First-principles data

Crystal, Symmetry, Functional, Remark, Volume [Å³/atom], experiment
Ga4GeS8, C2/m, PBE, doubtful, 23.5, -
ordered Hf0.5Zr0.5N, "P4/mmm, No. 123", revPBE, -, 12.0, -
Ni2MnFe, "P4/mmm, No. 123", MEAM (force field), doubtful: it relaxed to a cell whose proportions differ from the given one's by over 8%, 11.6, -
ordered Sr0.75Ca0.25Pb3, "Im-3m, No. 229", PET-OMAD-S (machine-learned potential), -, 29.9, -
AlNbN2Br2, Pm, vdW-DF-cx, -, 17.4, -
ordered Al0.25Ga0.75As0.25P0.75, "R3m, No. 160", PBE, -, 21.8, -
Al4BSb5, "Imm2, No. 44", PET-MAD-S 1.6+D3(BJ) (machine-learned potential), -, 26.5, -
In2Al3GaN6, "P1, No. 1", SevenNet-0 (machine-learned potential), -, 12.4, -
Nb6AlAu, "Pm-3, No. 200", LDA, -, 17.1, -
CoNiAl2, P21, r²SCAN, -, 11.9, -
CsCl-type YCu, -, MACE-MPA-0 (machine-learned potential), -, 21.3, -
MnP (manganese monophosphide), "Pnma, No. 62", PBEsol, -, 11.6, volume 12.34 Å³/atom (diffraction)
Mn3Zn2Al, "P4/mmm, No. 123", PBE, -, 13.4, -
Cd3F2BrCl3, "Fmm2, No. 42", SevenNet-0 (machine-learned potential), -, 29.2, -
Fe3Co, Cmmm, EAM (force field), -, 11.5, -
ordered SnS1.5Te0.25Se0.25, "R3m, No. 160", PET-OMAD-S (machine-learned potential), -, 24.4, -
LuSi2NbO8, "I-4m2, No. 119", MACE-MPA-0 (machine-learned potential), -, 11.2, -
NiCu2, "Fm-3m, No. 225", PBE, -, 13.8, -
GaH3 (gallium(III) hydride), "Fd-3m, No. 227", PBE, doubtful, 12.6, -
YScAl2Ga2N6, Pmm2, PBE, -, 10.6, -
In2AlBAs4, "Pmm2, No. 25", LDA, -, 22.0, -
Al3BP4, "P-43m, No. 215", CHGNet 0.3.0 (machine-learned potential), -, 18.6, -
ordered In0.75Ga0.25Te0.75Se0.25, "Immm, No. 71", WC, -, 27.6, -
K2RbAu3Sb2, "R3m, No. 160", r²SCAN+D3(BJ), -, 30.7, -
CsNa2BO3, "Pmmn, No. 59", MACE-MPA-0 (machine-learned potential), -, 15.2, volume 14.52 Å³/atom (diffraction)
Nb2CN, "P4/mmm, No. 123", r²SCAN, -, 11.0, -
KAgBr2, "P-3m1, No. 164", r²SCAN, -, 29.3, -
WTiSe4, "Pmma, No. 51", GFN1-xTB (tight binding), doubtful: it relaxed to a cell whose proportions differ from the given one's by over 8%, 18.8, -
ZrTiNiSi3, "Amm2, No. 38", PET-OMat-S (machine-learned potential), -, 15.1, -
GaAl2N3, "Cm, No. 8", PBE, -, 11.0, -
MnSeO3 (manganese(II) selenite), "Pnma, No. 62", PBEsol, not the ground state, 12.0, volume 12.33 Å³/atom (diffraction)
moncheite (platinum ditelluride), -, PBE, -, 25.9, volume 24.43 Å³/atom (diffraction)